[GW (G0W0 from LDA)] C2 Ge1 Pb1 (P-4m2): calculated direct gap E_g,dir = 0.852 eV
[HSE06@PBE] Cl1 H1 Tl2 (P4/mbm): calculated direct gap E_g,dir = 2.113 eV
[HSE03] Ba2 O9 Sr1 Ti3 (Cm), +1% biaxial strain in the (001) plane: calculated direct gap E_g,dir = 3.643 eV
[PBE0@PBE] In2 Se1 Te1 (R3m), at 8 GPa: calculated direct gap E_g,dir = 1.538 eV
[PBE0@PBE] I2 Na1 O8 Rb1 (R-3m): calculated direct gap E_g,dir = 5.153 eV
[HSE06] Pb2SSe (R-3m): calculated direct gap E_g,dir = 0.718 eV; vs expt.: PbS0.5Se0.5 (alloy, Fm-3m): band gap = 0.33 eV (300 K)
[PBE] I1 K1 (P6_3/mmc): calculated direct gap E_g,dir = 3.771 eV; vs expt.: I1 K1 (rocksalt, Fm-3m): band gap = 6.0 eV
[HSE06@PBE] Ge3 O8 Si1 (P2/m), +1.6% uniaxial strain along [001]: calculated direct gap E_g,dir = 3.641 eV
[PBEsol] Cu1 Na3 O3 (P4_2/mnm), -0.75% biaxial strain in the (110) plane (remark: doubtful): calculated direct gap E_g,dir = 1.164 eV
[PBE] Pb1 Se1 Te5 Zn5 (P3m1): calculated direct gap E_g,dir = 0.207 eV
[PBE] Y2In3N5 (R-3m), on the lattice of Y2Sc3N5: calculated direct gap E_g,dir = 1.682 eV
[revPBE] ScGaAl2N4 (Pm), +4.5% biaxial strain in the (010) plane, other dimensions held: calculated direct gap E_g,dir = 2.779 eV